First-principles data

crystal, symmetry, system, observed, functional, remark, result
MgSn3N4, I4/mmm, -, -, r2SCAN meta-GGA, -, crystallographic density D_x 7.099 g/cm^3; mean nearest-neighbour (NN) spacing 2.321 angstrom; a-axis lattice constant 4.669 angstrom; c-axis length 9.368 angstrom; mean distance between the tin site and the 6 closest atoms 2.342 angstrom
Ir3Ni3Cu, Cm, -, -, SevenNet-l3i5 (machine-learned potential), -, bulk modulus K 257 GPa
C7H4NiO2S7, C2/c, at 4 GPa, -, MACE-MPA-0+D3(BJ) (machine-learned potential), -, lowest q = 0 optical phonon frequency ν_opt (minus sign if imaginary) 37.43 cm⁻¹
CsY2TlTe4, P-6m2, biaxially strained by -1.2% in the (0001) plane, -, HSE06 hybrid DFT, -, lattice strain Δd/d_0 of the (0001) planes 0.814 %
Sc4RuCo, P4/mmm, +1% biaxial strain in the (001) plane, -, SevenNet-0 (machine-learned potential), -, cell volume per atom 19.7 Å³/atom
Sn3Hg3Se2Te4, Cm, -, -, r2SCAN meta-GGA, -, E_f -0.20 eV/atom
LuCuO3, Pm-3m, -, -, TPSS, -, D(E) averaged from about 0.2 eV below to about 0.2 eV above E_F 0.201 states/eV per atom
ScCd2Zn, Fm-3m, -, -, PET-MAD-S 1.6 (machine-learned potential), without LO-TO splitting, highest phonon wavenumber at q = 0 (without LO–TO splitting) 219 cm⁻¹
Hf4SnS9Se, P3m1, at 6 GPa, -, r2SCAN+D3(BJ), -, effective mass of electrons 0.51 m_e
KScSeTe, R3m, -, -, PET-MAD-S 1.6 (machine-learned potential), -, E_f -1.69 eV/atom
Fe6Sc2N, P4/mmm, on the lattice of Fe6Ga2N, -, GGA-PBEsol, -, mean nearest-neighbour (NN) spacing 2.156 angstrom; mean distance between the scandium site and the 12 closest atoms 2.579 angstrom
ScNbMnFe, P42/mmc, -, -, GGA-PBEsol, -, crystallographic density D_x 7.322 g/cm^3; mean nearest-neighbour (NN) spacing 2.636 angstrom
delta-dinickel silicide, -, biaxially strained by -2.25% in the (100) plane, unstrained Ni2Si (Pnma): volume = 10.92 Å³/atom (diffraction), r2SCAN meta-GGA, -, cell volume per atom 10.6 Å³/atom
Zr3Fe2Cu, P4/mmm, -, -, r2SCAN meta-GGA, -, a-axis lattice constant 3.154 angstrom; c-axis length 9.798 angstrom; crystallographic density D_x 7.650 g/cm^3; mean nearest-neighbour (NN) spacing 2.750 angstrom
WMoRuCo, Pmm2, -, -, LAK, -, D(E) averaged from about 0.2 eV below to about 0.2 eV above E_F 1.006 states/eV per atom; average v_F 3.572 10⁵ m/s
TiMoCo6, P4/mmm, P4/mmm order with 33% unlike pairs, -, GAM, doubtful: it includes the strain energy of another functional's geometry, relative energy vs. Fm-3m ordering -1.627 meV atom⁻¹
CsTl2TaSe4, I-42m, -, -, HSE06 hybrid DFT, -, computed smallest direct gap 3.032 eV; direction-averaged hole mass m_h (harmonic mean) 0.581 m_e
TiSHBr, R3m, -, -, r2SCAN+D3(BJ), -, cell volume per atom 15.6 Å³/atom
SrPd4O8, R-3m, "+3% biaxial strain in the (0001) plane, other dimensions held", -, r2SCAN meta-GGA, -, elastic strain energy 21.13 meV atom⁻¹; mean in-plane stress (negative in compression) 7.285 GPa
palmierite-type Ba3Nb2O8, R-3m, 4.5 GPa, -, M08-SO, -, computed smallest direct gap 8.421 eV
WMg6, Fm-3m, -, -, r2SCAN meta-GGA, -, D(E) averaged from about 0.2 eV below to about 0.2 eV above E_F 1.117 states/eV per atom; G_H 28.90 GPa; E_Hill 74.23 GPa; single-crystal elastic constant C11 79.29 GPa; single-crystal elastic constant C12 46.37 GPa; single-crystal elastic constant C44 42.12 GPa
ZrTaC2, P-3m1, -, -, HSEsol, -, computed band gap 0.00 eV
Y4SiO8, C2/m, -, -, r2SCAN meta-GGA, doubtful, direction-averaged hole mass m_h (harmonic mean) 4.324 m_e
ordered Sn0.5Ge0.5Si2C2, Cm, biaxially strained by -1.2% in the (010) plane, -, PET-OMAD-S (machine-learned potential), -, cell volume per atom 12.8 Å³/atom